Simulation summary

* zinc-blende Si0.5Ge0.5 in F-43m, under biaxial strain of +3.6% in the (111) plane: r2SCAN volume per atom 23 Å³/atom
* Cu2Al2Se3Te in C2: r2SCAN volume per atom 23 Å³/atom
* ordered Mg0.4Zn0.6S in I-4m2: PBEsol volume per atom 21 Å³/atom
* Mg2LaSc3Zr2O2 in Fmmm: r2SCAN volume per atom 19 Å³/atom
* CsC8 (cesium carbide) in P6/mmm: MACE-MPA-0 (machine-learned potential) volume per atom 14 Å³/atom
* BiSbSe2Te in P2_1/m, 3 GPa: r²SCAN+rVV10 volume per atom 28 Å³/atom
* intermetallic HfZr2Pt3Ga3 in Amm2: BEEF-vdW volume per atom 18 Å³/atom
* AlB3N4 in P-43m, 4 GPa: PET-OMat-S (machine-learned potential) volume per atom 7 Å³/atom
* ordered InSe0.5S0.5 in P3m1: BEEF-vdW volume per atom 31 Å³/atom
* Li2NbBiO6 (lithium niobium bismuth oxide) in R-3: SevenNet-0 (machine-learned potential) volume per atom 12 Å³/atom
* intermetallic MnFe2 in Cmcm, under biaxial strain of -2.4% in the (100) plane: PBEsol volume per atom 10 Å³/atom
* Ti4N3 (titanium nitride) in Cmmm: PBEsol volume per atom 11 Å³/atom
* GeNi2PdPtSi in P4mm: r²SCAN+rVV10 volume per atom 13 Å³/atom
* MgTa2O6 (magnesium tantalum oxide) in C2/m: MACE-MPA-0 (machine-learned potential) volume per atom 13 Å³/atom; vs measured: MgTa2O6 (P42/mnm): volume = 11.38 Å³/atom (diffraction)
* Hf6CuAg5 in Cmm2: PBEsol volume per atom 18 Å³/atom
* CuAgBr2Cl2 in C2: HSE06+D3(BJ) (remark: not the ground state; doubtful: the cell isn't fully relaxed) volume per atom 24 Å³/atom